Computed values

Within WC, a 2D sheet of CdCl2-type cobaltous chloride (space group R3̄m) (3-layer slab) is found to have an ionization energy of 6.2 eV.
As measured, ZnSe (F-43m) has an ionisation energy of 6.7 eV (sum of band gap and electron affinity). Within HSE06@PBE, the (101̄0) surface plane of wurtzite zinc monoselenide (slab thickness = 13.8 Å) is found to have an ionization energy of 6.3 eV.
Hᵢ⁰ in anti-PbCl2-type dirubidium sulfide (supercell size: 24 atoms, chemical potential limit: S-rich) was studied in r²SCAN+D4 (remark: doubtful: it includes the strain energy of another functional's geometry), where its defect formation enthalpy ΔH_f equals 2.1 eV.
NiCoPtAl₃ (space group P4mm) was studied in DFT-PBE, where its cell volume per atom equals 13 Å³/atom.
Pb3Cd3Se2STe3 (space group Cm) was studied in DFT-PBE, where its D_calc equals 7.376 g/cm^3, its ⟨d_NN⟩ equals 2.947 Å, its a-axis length equals 7.507 Å, its lattice parameter b equals 12.99 Å, its lattice parameter c equals 7.508 Å and its lattice parameter β (conventional cell) equals 109.6 °.
ScYO₃ (space group R3c) was studied in SevenNet-l3i5 (machine-learned potential), where its E_form equals -3.5 eV per atom.
In experiments on bulk HfO2 (monoclinic, P21/c), the smallest direct gap is 5.61 eV (powder, 300 K, diffuse reflectance). Within HSE06@PBE, the (100) surface plane of hafnium(IV) oxide (HfO₂) (space group P4₂/nmc) (slab thickness = 19.7 Å) is found to have a theoretical smallest valence-to-conduction band gap at the same k-point of 5.526 eV.
Within DFT (LDA), the (001) surface plane of TiNbN₂ (space group I4₁/amd) (slab thickness = 6.4 Å) (remark: doubtful: it includes the strain energy of another functional's geometry) is found to have a γ_surf of 1.7 J/m^2.